| Crystal | Symmetry | System | Method | Remark | Result | experiment |
|---|---|---|---|---|---|---|
| C3NTa6 | R3 | - | DFT (r2SCAN) | - | heat of formation -0.78 eV atom⁻¹ | - |
| Cd5MgSe3Te3 | Pm | - | SCAN | - | calculated energy band gap 0.80 eV | - |
| CoFeMnNi | I-4m2 | at a pressure of 6 GPa | DFT (LDA) | - | magnetization M 0.76 μB/atom | CoFeMnNi (fcc, Fm-3m) at ambient pressure: saturation moment per atom 0.19 μB (as-cast, not at 0 K) |
| F8TlV | Amm2 | uniaxial strain ∥ [001]: +1% | GW (G0W0@r²SCAN) | - | calculated minimum direct band gap 4.905 eV | - |
| AlNaSe2 | I-42d | uniaxial strain ∥ [110]: -0.8% | hybrid DFT (HSE06) | - | calculated minimum direct band gap 3.712 eV; hole effective mass mh* harmonically averaged over directions 0.620 m0; strain energy 0.104 meV/atom; uniaxial tensile stress (negative in compression) -0.155 GPa | - |
| Al2CaTe4 | I422 | +1% isotropic strain within the (110) plane | CAM-B3LYP | - | calculated energy band gap 4.66 eV | - |
| GdCo2Ge2 | I4/mmm | +4.5% shear strain between [001] and [100] | DFT (PBEsol) | doubtful: the result may have an error that comes from the set-up or the analysis | largest local spin magnetic moment μ_spin 7.024 Bohr magnetons | - |
| GaAl4Sb2As3 | I-4m2 | - | SG4 | - | average volume per atom 25.0 Å³ per atom | - |
| CaNbO6RaSc | F-43m | - | LAK | - | calculated energy band gap 3.33 eV | - |
| CrS (chromium(II) sulfide) | P63/mmc | +2.4% isotropic strain within the (0001) plane | MACE-MPA-0 (machine-learned potential) | - | strain energy 7.334 meV/atom; ⟨σ∥⟩ (tension positive) 2.825 GPa | - |
| Ba2FePbO6 | Fm-3m | - | LAK | not the ground state | DOS near EF (about ±0.2 eV) 0.118 states/eV per atom; electron spin polarization in an energy window around EF 95.83 %; largest local spin magnetic moment μ_spin 3.523 Bohr magnetons | - |
| double perovskite La2LiO6Ru | - | - | EV93 | - | largest local spin magnetic moment μ_spin 1.963 Bohr magnetons | ordered moment 2.2 μB (for Ru, give or take 0.2, by neutron diffraction) |
| Zn5HgSe3Te3 | P3m1 | at 1.5 GPa | DFT (r2SCAN) | - | strong optical absorption onset E_onset at 10 μm⁻¹ 2.880 eV; reflectance R at λ = 589 nm 24.96 %; real part of the complex refractive index at 589 nm 2.980; k at 589 nm 0.210; real part of the complex refractive index at 193 nm 1.960; k at 193 nm 2.256 | - |
| Ag2S2SnTe2Zn | Ama2 | - | MACE-MPA-0 (machine-learned potential) | - | average volume per atom 28.3 Å³ per atom | - |
| delafossite copper gallium oxide | - | [1-100], [0001] shear strain component = +2.25% | DFT (PBEsol) | doubtful | hole effective mass mh* harmonically averaged over directions 1.633 m0 | - |
| Cd5Hg3Se6Te2 | R3m | uniaxial strain ∥ [1-100]: +1.5% | DFT (PBEsol) | - | average volume per atom 29.9 Å³ per atom | - |